| formula | space group | case | functional | remark | result | experimental value |
|---|---|---|---|---|---|---|
| Pb3Sn2HgS6 | P4mm | at 0.5 GPa | GGA-PBEsol | - | mean density of states in a window of roughly ±0.4 eV centred on E_F 0.187 states/eV per atom | - |
| MnCo2TiO6 | R3 | - | PET-OMat-S (machine-learned potential) | - | bulk elastic modulus 165 GPa | - |
| tetragonal SrCaTi2O6 | #121 | at 2 GPa | GGA-PBEsol | - | volumetric strain -1.060 % | - |
| cubic Fe3N4 | #227 | in the unit cell of Fe3O4 | r2SCAN+rVV10 | - | mean density of states in a window of roughly ±0.4 eV centred on E_F 0.585 states/eV per atom; spin polarisation in the vicinity of the Fermi level -14.26 %; maximum spin magnetic moment on a single atom 3.454 μB | - |
| BeLa2As2Te | P-6m2 | - | GGA-PBEsol | - | theoretical VBM–CBM gap 1.1 eV | - |
| Co2Al5 | P63/mmc | +3% biaxial strain in the (0001) plane | EAM (force field) | - | strain energy per atom 6.752 meV atom⁻¹; ⟨σ_∥⟩ (tension positive) 2.903 GPa | - |
| tetragonal Ga2AlP3 | #119 | uniaxial strain ∥ [100]: +1% | GGA-PBEsol | - | theoretical minimum direct energy gap 1.597 eV | - |
| tetragonal BSbO4 | #141 | - | DFT-LDA | without LO-TO splitting | highest phonon wavenumber at q = 0 (without LO–TO splitting) 979 1/cm | - |
| rhombohedral InGa2AlAs4 | #160 | - | r2SCAN meta-GGA | - | theoretical minimum direct energy gap 0.410 eV | - |
| cubic K | #229 | - | r2SCAN+D4 | - | mean density of states in a window of roughly ±0.2 eV centred on E_F 0.703 states/eV per atom; average Fermi velocity 8.893 10⁵ m/s; Voigt–Reuss–Hill shear modulus 1.30 GPa; Young's modulus (Voigt–Reuss–Hill average) 3.45 GPa; elastic constant C11 3.88 GPa; elastic constant C12 3.07 GPa | shear modulus = 0.9 GPa (Voigt-Reuss-Hill average of measured elastic constants), Young's modulus = 3.6 GPa (bcc), C11 = 4.16 GPa (6 K), C12 = 3.18 GPa (single crystal, 298 K) |
| MgZn2O3 | Cmc21 | +1.5% shear strain between [010] and [100] | DFT-LDA | - | theoretical minimum direct energy gap 1.712 eV | MgZn2O3 (alloy, P63mc): band gap = 3.99 eV (film, optical transmission) |
| orthorhombic PbSnO3 | #63 | - | PBE+D3(BJ) | - | cell volume per atom 14 Å³/atom | PbSnO3 (Fd-3m): volume = 15.39 Å³/atom (diffraction) |